DFT results

DFT (LDA) run on Sr3Ca2O5 in C2/m finished: unit-cell parameter a = 11.57 Å, b lattice parameter = 3.494 Å, cell length c = 8.583 Å
DFT-r2SCAN run on Y4SeSTe4 in Imm2, I substituting for Te (site 1 of 2), 1 in 12 finished: unit-cell parameter a = 4.499 Å, b lattice parameter = 19.75 Å, cell length c = 7.864 Å, mean dopant-site bond length (CN = 4) = 3.311 Å, ΔV_atom/V_atom = 0.151 %
DFT-PBE run on lautite (CuAsS) finished: unit-cell parameter a = 11.43 Å, b lattice parameter = 3.826 Å, cell length c = 5.463 Å, volumetric mass density = 4.742 g/cm^3, nearest-neighbor distance averaged over all atoms = 2.298 Å, minimum nearest-neighbour distance = 2.297 Å [experiment: a = 11.347, b = 3.753, c = 5.453 Å (298 K, diffraction, on the paper's own axes); CuAsS (lautite, Pna21): density = 4.9 g/cm³]
DFT-PBE run on α-quartz germania in No. 152, Br_O, 1 in 18 finished: unit-cell parameter a = 5.161 Å, cell length c = 5.902 Å, mean dopant-site bond length (CN = 2) = 2.461 Å, ΔV_atom/V_atom = 9.679 %
DFT-PBE run on cubic LiCaIrH₆ in No. 216, Na_Li, 1 in 4 finished: unit-cell parameter a = 7.078 Å, mean dopant-site bond length (CN = 12) = 2.558 Å, ΔV_atom/V_atom = 2.140 %
DFT-PBE run on cubic perovskite potassium magnesium fluoride, Bi_Mg, 1 in 7 finished: unit-cell parameter a = 4.167 Å, mean dopant-site bond length (CN = 6) = 2.374 Å, ΔV_atom/V_atom = 8.767 %
DFT-PBEsol run on HfTaS₂Te₂, 2D form finished: unit-cell parameter a = 3.533 Å, b lattice parameter = 6.217 Å, thickness between the outermost atoms = 3.877 Å
DFT-PBEsol run on alpha-gallium, Al_Ga, 1 in 32 finished: unit-cell parameter a = 4.498 Å, b lattice parameter = 7.661 Å, cell length c = 4.507 Å, mean dopant-site bond length (CN = 7) = 2.691 Å, ΔV_atom/V_atom = 0.033 %
rev-vdW-DF2 run on trigonal ordered Hf₀.₅Zr₀.₅Se₂ in No. 164, Sc_Hf, under +1.5% of biaxial strain in the (0001) plane, 1 in 4 finished: unit-cell parameter a = 3.784 Å, cell length c = 12.12 Å, mean dopant-site bond length (CN = 6) = 2.699 Å, ΔV_atom/V_atom = -1.006 %
DFT-r2SCAN run on orthorhombic ordered Hf₀.₂₅Zr₀.₅Ti₀.₂₅O₂ in No. 21 finished: unit-cell parameter a = 5.574 Å, b lattice parameter = 10.42 Å, cell length c = 5.580 Å
DFT-PBEsol run on hexagonal Ta₂NbN₃ in No. 190 finished: unit-cell parameter a = 5.184 Å, cell length c = 5.792 Å
DFT-PBEsol run on tetragonal ordered Ti₀.₅Zr₀.₅O₂ in No. 119 finished: unit-cell parameter a = 3.884 Å, cell length c = 10.13 Å, volumetric mass density = 4.412 g/cm^3, nearest-neighbor distance averaged over all atoms = 1.978 Å, average distance from Ti to its 6 nearest neighbors = 1.972 Å [experiment: Ti0.5Zr0.5O2 (orthorhombic, Pbcn): density = 5.15 g/cm³ (theoretical density from unit cell)]
DFT (LDA) run on Ti2Ge2SeS in P4mm finished: unit-cell parameter a = 3.496 Å, cell length c = 7.627 Å
DFT-PBEsol run on cubic NiSe₂ (nickel diselenide) in No. 205 finished: unit-cell parameter a = 5.833 Å [experiment: a = 5.963 Å (diffraction)]
DFT-PBEsol run on CaCu5 in P6/mmm, Na substituting for Ca, 1 in 6 finished: unit-cell parameter a = 5.004 Å, cell length c = 3.999 Å, mean dopant-site bond length (CN = 18) = 3.086 Å, ΔV_atom/V_atom = -0.559 %
DFT-r2SCAN run on orthorhombic ordered Mg₀.₅Cd₀.₅SO₄ in No. 38, N_O (site 2 of 4), 12.5% N finished: unit-cell parameter a = 6.624 Å, b lattice parameter = 6.676 Å, cell length c = 6.336 Å, mean shortest interatomic distance from the doping site = 1.574 Å, ΔV_atom/V_atom = -0.668 %